cubic perovskite H₃KMg, Rb incorporated on the K sublattice, 1 in 8 by PBE0@PBE → calculated largest eigenvalue gap in the neighborhood of the Fermi level 4.196 eV, calculated energy of the lowest unoccupied state relative to the highest occupied state 4.196 eV
In₂SeS (No. 160), neutral V(In) center (next to 1 In and 3 Se), 28-atom cell by PBE+D3 → calculated largest eigenvalue gap in the neighborhood of the Fermi level 0.885 eV, calculated energy of the lowest unoccupied state relative to the highest occupied state 0.000 eV
ZnCdC₂O₆ (No. 148) by B3LYP → calculated largest eigenvalue gap in the neighborhood of the Fermi level 5.572 eV, calculated energy of the lowest unoccupied state relative to the highest occupied state 5.572 eV
In₃AlP₄ (No. 160) by r2SCAN meta-GGA → calculated largest eigenvalue gap in the neighborhood of the Fermi level 1.585 eV, calculated energy of the lowest unoccupied state relative to the highest occupied state 1.585 eV; vs measured: In3AlP4 (alloy, P63mc): band gap 2.05 eV (nanostructure, 300 K, cathodoluminescence)
CdP2 (I4122), S substituting for P, 1 in 16 by DFT (PBEsol) → calculated largest eigenvalue gap in the neighborhood of the Fermi level 0.510 eV, calculated energy of the lowest unoccupied state relative to the highest occupied state 0.000 eV; vs measured: undoped CdP2 (P43212): band gap 2.02 eV (single crystal, 293 K)
zinc-blende BP, Se(P) center, 1 in 27 by DFT (PBE) → calculated largest eigenvalue gap in the neighborhood of the Fermi level 1.143 eV, calculated energy of the lowest unoccupied state relative to the highest occupied state 0.000 eV; vs measured: undoped BP (zinc blende, F-43m): band gap 2.0 eV
MgZnSe₂ (No. 156), Ga(Mg) center, 25% Ga by r2SCAN+rVV10 → calculated largest eigenvalue gap in the neighborhood of the Fermi level 1.581 eV, calculated energy of the lowest unoccupied state relative to the highest occupied state 0.000 eV
WMo₂S₃Se₃ (No. 8), neutral Cuᵢ center, 27-atom cell by optB88-vdW → calculated largest eigenvalue gap in the neighborhood of the Fermi level 0.616 eV, calculated energy of the lowest unoccupied state relative to the highest occupied state 0.000 eV